Simulation summary

According to HSE06+D3(BJ), the zincblende tin carbide (1 1 0) surface (H-passivated thin film, t = 8.9 Å) has a calculated lowest direct bandgap of 2.693 eV.

At the HSE06@PBE level, the (100) surface of Ga3PAs2 (Imm2) (7.9 Å film) shows a calculated lowest direct bandgap of 1.913 eV.

At the hybrid DFT (HSE06) level, TiSiC2 (P63mc) shows a calculated lowest direct bandgap of 1.895 eV.

At the DFT-PBE level, a (10-10) film of AlAs (about 14 Å thick, with P for the outermost As) shows a calculated lowest direct bandgap of 1.786 eV.

According to DFT (LDA), the Si2GeSn (11-20) surface (P3m1) (H-passivated thin film, t = 8.1 Å) has a calculated lowest direct bandgap of 1.539 eV.

According to RPBE+U, TiO2 (Pnma) has a calculated lowest direct bandgap of 3.997 eV. Measurements on TiO2 (anatase, I41/amd) find a smallest direct gap of 3.5 eV.

At the DFT (LDA) level, a sheet of rhombohedral bismuth triiodide (2-layer) shows a calculated lowest direct bandgap of 2.381 eV. In the lab, bulk BiI3 (R-3) shows a smallest direct gap of 1.96 eV (single crystal, spectroscopic ellipsometry).

At the hybrid DFT (HSE06) level, the zincblende zinc selenide (1 1 0) surface (6.0 Å thick) shows a calculated lowest direct bandgap of 3.061 eV. In experiments on bulk ZnSe (F-43m), the band gap is 2.6 eV (0 K).

At the hybrid DFT (HSE06) level, a sheet of BiSbS2I2 (Pmc21) (2-layer) shows a calculated lowest direct bandgap of 2.301 eV.

At the B3LYP level, WSeTe (R3m) shows a calculated lowest direct bandgap of 2.343 eV.

At the hybrid DFT (HSE06) level, the marcasite-type ruthenium diarsenide (0 1 0) surface (Pnnm) (9.3 Å thick) (remark: doubtful: the step to a band edge, which was taken from another method's bands, may not hold here) shows a calculated lowest direct bandgap of 0.910 eV.

According to HSE06@PBE, the Cd2SeTe (11-20) surface (R3m) (9.1 Å thick) has a calculated lowest direct bandgap of 1.945 eV.

At the GLLB-SC level, ferroelectric lithium niobate (R3c) shows a calculated lowest direct bandgap of 6.090 eV. As measured, it has a smallest direct gap of 4.0 eV (single crystal, 298 K, direct transition).

At the WC level, the NaCl-type barium sulfide (1 1 0) surface (17.8 Å thick) shows a calculated lowest direct bandgap of 1.683 eV. In experiments on bulk BaS (NaCl type, Fm-3m), the smallest direct gap is 3.94 eV (single crystal, 2 K, direct gap at X point).

At the PBE+D3(BJ) level, a sheet of Sb2Se3 (Pnma) (2 layers) shows a calculated lowest direct bandgap of 0.887 eV. Experiment gives bulk Sb2Se3 (orthorhombic, Pnma) a smallest direct gap of 1.17 eV (298 K).

At the HSE06+D3(BJ) level, the Sb4S3Te3 (0 1 0) surface (C2/m) (8.2 Å thick) shows a calculated lowest direct bandgap of 2.033 eV.